Computed values

## NdB$_{3}$O$_{6}$ (neodymium metaborate) (C2/c, No. 15)
G₀W₀@r2SCAN results
remark: 4f levels left out
computed G₀W₀ gap: 8.82 eV

## CaMoO4 (I41/amd)
G₀W₀@r2SCAN results
computed G₀W₀ gap: 6.47 eV
lab value: CaMoO4 (tetragonal scheelite, I41/a): band gap = 4.5 eV (single crystal, optical absorption)

## BiScO$_{4}$ (P2/c, No. 13), atoms: as cut
G₀W₀@r2SCAN results
computed G₀W₀ gap: 2.70 eV

## GaSiO$_{3}$ (C2/c, No. 15)
G₀W₀@r2SCAN results
computed G₀W₀ gap: 5.48 eV